crystal & symmetry & system & functional & remark & result & experimental value \\
\hline
Ca₂CuHgP₂ & P-6m2 & - & DFT (r2SCAN) & - & volume 21 A^3/atom & - \\
Hf₂Ni₃Ru₃Zr₄ & I4/mmm & - & DFT (PBEsol) & - & formation energy per atom -0.5 eV/atom & - \\
Gd3CoSn & Pm-3m & - & DFT (r2SCAN) & - & min. optical phonon freq. at Γ (imag. as negative) 58.72 cm^-1 & - \\
I₄InRb₃ & Cmmm & - & PET-OMat-S (machine-learned potential) & - & Voigt–Reuss–Hill shear modulus 4.86 GPa; Young's modulus (Voigt–Reuss–Hill average) 12.63 GPa; ν_VRH 0.300; longitudinal wave velocity of the polycrystalline aggregate 2.165 km s⁻¹; transverse sound velocity vt of the polycrystalline aggregate 1.157 km s⁻¹; elastic-constant Debye temperature TD 104.3 K & - \\
CdSSeZn & Cm & at 1 GPa & r2SCAN0 & - & computed band gap 3.1 eV & Cd0.5Zn0.5S0.5Se0.5 (wurtzite, P63mc): band gap 2.45 eV (film, 300 K, optical transmission) \\
Cu2CdGeTe4 & I-42m & -1.6% uniaxial strain along [001] & DFT (PBEsol) & - & volume 28 A^3/atom & - \\
AuAl & Pnma & - & DFT (PBEsol) & without LO-TO splitting & maximum zone-center phonon frequency (no LO-TO splitting) 335 cm^-1 & - \\
Ag₄CaHg₂Sr₅ & C2/m & - & SOGGA & - & computed band gap 0.0 eV & - \\
Pb₃Se₂Te₂Zn & R3m & - & hybrid DFT (HSE06) & without LO-TO splitting & maximum zone-center phonon frequency (no LO-TO splitting) 153 cm^-1 & - \\
Al₂MgSr & R3m & - & DFT (r2SCAN) & - & ρλ figure of merit for c-axis transport 15.07 10⁻¹⁶ Ω m² & - \\
hexagonal diamond silicon & - & -2% biaxial strain in the (11-20) plane & spline MEAM (force field) & without LO-TO splitting & maximum zone-center phonon frequency (no LO-TO splitting) 527 cm^-1 & unstrained Si (4-layer polytype, P63/mmc): highest zone-centre phonon 516 cm⁻¹ (powder, Raman at room temperature) \\
As₃Be₂PSn₂ & C2 & +1.5% biaxial strain in the (001) plane & DSH & - & computed band gap 1.4 eV & - \\
LaNiPtZn & R3m & - & DFT (PBEsol) & - & phonon contribution to the basal-plane electrical resistivity at room temperature 17.91 micro-ohm cm; phonon resistivity ρph parallel to c at room temperature 40.20 micro-ohm cm; total EPC strength λ 0.316; electronic mean free path at room temperature 7.218 nm & - \\
N₂Sc₃ & P-3m1 & +1.5% biaxial strain in the (0001) plane & DFT (PBEsol) & - & computed band gap 0.0 eV & - \\
AsCuGeSe & R3m & - & DFT (PBEsol) & - & elastic-constant Debye temperature TD 268.8 K & - \\
Ca₂Ge₃Ru₄SiSr₂ & I4mm & +1.6% biaxial strain in the (001) plane & r2SCAN+SOC & - & electronic density of states near the Fermi level (within about 0.4 eV) 0.371 states/eV per atom; strain energy 5.978 meV atom⁻¹; mean biaxial stress (tension positive) 2.624 GPa & - \\